Measurements on AlSb (F-43m) find a shear modulus of 31.9 GPa, a Young's modulus of 79.4 GPa (zincblende, isotropic polycrystal average), a Poisson's ratio of 0.26 (polycrystal, 298 K), a C11 of 89.39 GPa (sphalerite, 300 K, ultrasonic wave propagation) and a C12 of 43.4 GPa (single crystal, 300 K). PBE predicts that AlSb in F-43m has an effective isotropic shear modulus μ of 29.1 GPa, a Young's modulus of a randomly oriented polycrystal of 73.0 GPa, a Poisson's ratio (polycrystalline average) of 0.254, an elastic stiffness coefficient c11 of 76.7 GPa, an elastic stiffness coefficient c12 of 35.6 GPa and an elastic stiffness coefficient c13 of 35.6 GPa.
HSEsol gives L21 Ru2TiSn a calculated electronic band gap of 0.65 eV.
vdW-DF3-opt2 predicts that kamiokite (Fe2Mo3O8) has a ΔHf of -1.82 eV per atom.
In experiments on CoSb2O6 (P42/mnm), the volume is 11.14 Å³/atom (diffraction). r2SCAN+D4 gives CoSb2O6 in No. 136 a volume of 11.2 Å³ per atom.
When Cu3N (cubic anti-ReO3, Pm-3m) is measured, the highest zone-centre phonon is 629.1 cm⁻¹ (film, FTIR reflectivity and transmissivity). r2SCAN-L predicts that anti-ReO3 Cu3N (remark: without LO-TO splitting) has a top zone-centre optical mode of 640 1/cm.
vdW-DF3-opt2 gives the barium vanadium oxide BaV6O11 in No. 194 a spin moment per V atom of 1.13 μB.
In experiments on Ga4SnS7 (Pc), the volume is 22.91 Å³/atom (293 K, diffraction). AM05 gives the gallium tin sulfide Ga4SnS7 in No. 7 a volume of 23.4 Å³ per atom.
BEEF-vdW predicts that the thallium copper niobium selenide Tl3CuNb2Se12 in No. 14 has a ΔHf of -0.47 eV per atom.
r2SCAN+rVV10 predicts that C15 GdFe2 has a volume of 16.5 Å³ per atom.
In the lab, Li2EuGeS4 (I-42m) shows a = 6.545, c = 7.696 Å. B3LYP predicts that Li2EuGeS4 in No. 121 has a lattice parameter a of 6.561 Å and a cell length c of 8.091 Å.
When RbI (Fm-3m) is measured, the highest zone-centre phonon is 76 cm⁻¹ (film, far-infrared transmission). optB88-vdW predicts that rock-salt RbI in No. 225 (remark: without LO-TO splitting) has a top zone-centre optical mode of 81 1/cm.
In experiments on GaV4S8 (rhombohedral lacunar spinel, R3m), the ordered moment is 0.22 μB (for V, 1.5 K, powder neutron diffraction). BLYP predicts that cubic GaV4S8 has a spin moment per V atom of 1.09 μB.
As measured, ZnF2 (P42/mnm) has a band gap of 7.0 eV. PBE0 predicts that rutile ZnF2 in P42/mnm has a calculated electronic band gap of 6.86 eV.
Experiment gives LaCuOTe (P4/nmm) a = 4.178 Å (single crystal, 153 K, single-crystal X-ray diffraction). r2SCAN0 predicts that LaCuOTe in No. 129 has a lattice parameter a of 4.175 Å and a cell length c of 9.404 Å.
r2SCAN predicts that β-SrCN2 in R-3m has a cohesive energy E_coh of 5.73 eV per atom.
As measured, Ba3ZnSb2O9 (P63/mmc) has a volume of 14.29 Å³/atom (diffraction). r2SCAN0 predicts that Ba3ZnSb2O9 in No. 194 has a volume of 14.1 Å³ per atom.
As measured, KBr (Fm-3m) has a highest zone-centre phonon of 115 cm⁻¹ (film, far-infrared transmission). r2SCAN0 predicts that rock-salt KBr in No. 225 (remark: without LO-TO splitting) has a top zone-centre optical mode of 116 1/cm.
As measured, Co2TiAl (Fm-3m) has a saturation moment per atom of 0.185 μB. revPBE+D3 gives Heusler Co2TiAl in Fm-3m a magnetic moment per atom of 0.25 μB per atom.
When Tl2O (R-3m) is measured, the formation enthalpy is -42.3 kcal/mol. r2SCAN predicts that Tl2O in R-3m has a ΔHf of -0.67 eV per atom.
In the lab, Na2Ta4O11 (R-3c) shows a smallest direct gap of 4.5 eV (powder, UV-vis diffuse reflectance). DD-RSH-CAM with spin-orbit coupling gives natrotantite (Na2Ta4O11) (at the r2SCAN geometry) a calculated smallest direct gap of 6.28 eV.
When CuCl (F-43m) is measured, the bulk modulus is 39.3 GPa (sphalerite). revTPSS predicts that zinc-blende CuCl in No. 216 has a K0 of 54 GPa.
Experiment gives Mn3Sn (P63/mmc) a volume of 15.77 Å³/atom (diffraction). HSE06 predicts that Mn3Sn in P63/mmc has a volume of 18.5 Å³ per atom.
Experimentally, FeF2 (P42/mnm) has an ordered moment of 3.93 μB (rutile, single crystal, for Fe, high-energy nonresonant magnetic x-ray diffraction). HSEsol gives rutile FeF2 in No. 136 a spin moment per Fe atom of 3.43 μB.
When SrF2 (Fm-3m) is measured, the highest zone-centre phonon is 383 cm⁻¹ (fluorite, 300 K). r2SCANh gives strontiofluorite (SrF2) (remark: without LO-TO splitting) a top zone-centre optical mode of 290 1/cm.
LDA gives the barium zinc fluoride BaZnF4 in No. 36 a K0 of 67 GPa.
PBEsol predicts that C15 TaV2 in No. 227 has an elastic stiffness coefficient c33 of 274 GPa, an elastic stiffness coefficient c44 of 31.5 GPa and an elastic stiffness coefficient c66 of 31.5 GPa.
HSE06+D3 predicts that the lithium yttrium fluoride LiYF4 in No. 88 has a NAC-corrected ω_max at Γ of 598 1/cm.
As measured, Bi (R-3m) has a C33 of 38.2 GPa (single crystal, 298 K, adiabatic), a C44 of 11.5 GPa (α-As type) and a C66 of 19.4 GPa (single crystal, 301 K). r2SCAN gives rhombohedral Bi in R-3m an elastic stiffness coefficient c33 of 26.7 GPa, an elastic stiffness coefficient c44 of 12.0 GPa and an elastic stiffness coefficient c66 of 25.0 GPa.
In experiments on V2GeC (P63/mmc), the bulk modulus is 165 GPa (MAX phase). RPA gives V2GeC in No. 194 (at the r2SCAN geometry) a K0 of 196 GPa.
In the lab, TiB2 (P6/mmm) shows a formation enthalpy of -72 kcal/mol (298 K). BLYP predicts that AlB2-type TiB2 has a ΔHf of -0.96 eV per atom.
In experiments on FePt3 (Pm-3m), the formation enthalpy is -82.78 kJ/mol, or -0.2145 eV/atom (high-temperature direct synthesis calorimetry). PBEsol predicts that isoferroplatinum (FePt3) has a ΔHf of -0.19 eV per atom.
In the lab, W10O29 (P2/m) shows a formation enthalpy of -16200 kJ/mol for W20O58 (monoclinic). r2SCANh gives Magnéli phase W10O29 a ΔHf of -2.26 eV per atom.